DFT results

Calculations on VNiSi [F-43m] with r2SCAN meta-GGA yield a D(E) averaged from about 0.2 eV below to about 0.2 eV above E_F of 1.101 states/eV per atom, a Fermi-surface average of v_F of 1.537 10⁵ m/s, a spin polarisation near the Fermi level of 95.30 % and a maximum spin magnetic moment on a single atom of 0.943 μB.
With DFT (PBEsol), we obtain for ordered MgS0.8Te0.2 [I-4m2] a formation enthalpy of -1.3 eV/atom.
Calculations on Na4TeO5 [P-1] ((100) biaxial strain, ε = -3.6%) with PBE0@PBE yield a theoretical E_g of 4.5 eV.
With PET-MAD-S 1.6 (machine-learned potential), we obtain for CdZnO2 [P3m1] (+3% biaxial strain in the (0001) plane) a frequency of the lowest Γ-point optical mode (negative values denote imaginary frequencies) of 73.96 cm⁻¹.
Calculations on GeTiO4 [Cmmm] with DFT (PBE) yield a polycrystalline shear modulus in the Voigt-Reuss-Hill approximation of 116.5 GPa, a VRH Young's modulus of 293.4 GPa, a ν_VRH of 0.260, an aggregate compressional wave velocity V_P of 8.488 km s⁻¹ and a polycrystalline shear wave velocity of 4.836 km s⁻¹.
With DFT (PBEsol), we obtain for ordered YAl0.5Ga0.5O3 [R3] a theoretical E_g of 4.9 eV.
With DFT-LDA, we obtain for alpha-Sn [Fd-3m] (remark: doubtful) a D(E) averaged from about 0.2 eV below to about 0.2 eV above E_F of 0.053 states/eV per atom.
Calculations on Ge5Si [P3m1] with DFT (PBEsol) (remark: without LO-TO splitting) yield a highest-frequency Γ mode without LO–TO splitting of 392 cm⁻¹.
Calculations on half-Heusler TaFeSb with GW (G0W0@PBE) yield a theoretical E_g of 0.7 eV. In the lab, TaFeSb (F-43m) shows a band gap of 0.53 eV (room-temperature FTIR reflectance).
Calculations on ordered Hf0.5Zr0.25Ti0.25Si [Pm] ((001) biaxial strain, ε = +4.5%) with SCAN yield a theoretical E_g of 0.0 eV.
With HSE06@PBE, we obtain for SnGe2O6 [C222] a theoretical E_g of 4.1 eV.
Calculations on Pb3C2Ge [P3m1] with PET-OMat-S (machine-learned potential) yield a formation enthalpy of 1.2 eV/atom.
With DFT (PBE), we obtain for ordered Na0.5Li0.5Sn2O3 [P-3m1] a ρ_calc of 5.210 g/cm^3, a mean distance to the closest neighbouring atom of 2.260 Å, a lattice parameter along the a axis of 3.292 Å, a lattice parameter c of 20.40 Å and a Sn-site bond length averaged over the 6 nearest neighbours of 2.499 Å.
With r2SCAN meta-GGA, we obtain for ordered Ga0.5Al0.5N [P3m1] a volume per atom of 11 A^3/atom.
With DFT (PBEsol), we obtain for BaNiSe2 [R-3m] ((0001) biaxial strain, ε = -1%) an ε_zz (z normal to the (0001) plane) of 0.988 %.
Calculations on YInAl2N4 [Cm] with HSE06@PBE yield a theoretical lowest direct bandgap of 2.854 eV.
Calculations on Ba2Sr2Mn3O10 [I4/mmm] with PBE+U yield a theoretical k-mesh bandgap (can be wider than the actual bandgap, values under 0.1 eV given as 0) of 0.00 eV.
Calculations on lanthanum orthoniobate [P-4m2] with DFT (PBEsol) yield a ρ_calc of 6.635 g/cm^3, a mean distance to the closest neighbouring atom of 2.150 Å, a lattice parameter along the a axis of 3.605 Å, a lattice parameter c of 5.695 Å and a La-site bond length averaged over the 4 nearest neighbours of 2.277 Å. Experiment gives LaNbO4 (monoclinic, C2/c) a density of 5.906 g/cm³ (powder, X-ray density, XRD unit cell).
Calculations on Cs2PtBr3F3 [Fmm2] with optB88-vdW (remark: doubtful) yield an orientationally averaged effective hole mass (harmonic average) of 1.115 m0.
With DFT-LDA, we obtain for cubic strontium zirconium oxide [Pm-3m] a volume per atom of 14 A^3/atom. In experiments on SrZrO3 (Pnma), the volume is 13.79 Å³/atom (diffraction).
With rev-vdW-DF2, we obtain for Pd3AlPb2I2 [Imm2] a formation enthalpy of -0.3 eV/atom.
With DFT (PBE), we obtain for gallium(III) antimonide [F-43m] (using the InSb cell parameters) (remark: doubtful) a polycrystalline shear modulus in the Voigt-Reuss-Hill approximation of 18.14 GPa, a VRH Young's modulus of 37.92 GPa, a C11 of 35.99 GPa, a C12 of 2.86 GPa, a C44 of 19.27 GPa and a ν_VRH of 0.045. Experiment gives unstrained GaSb (sphalerite, F-43m) a Young's modulus of 76 GPa. Experiment gives unstrained GaSb (zincblende, F-43m) a shear modulus of 35.4 GPa (isotropic polycrystal average) and a Poisson's ratio of 0.31.
Calculations on Sc2InN3 [P-3m1] (-1% uniaxial strain along [0001]) with r2SCAN meta-GGA (remark: doubtful) yield an orientationally averaged effective hole mass (harmonic average) of 0.414 m0.
With PET-MAD-S 1.6 (machine-learned potential), we obtain for ordered Hf0.25Zr0.5Ti0.25Si [Pmm2] a formation enthalpy of -0.5 eV/atom.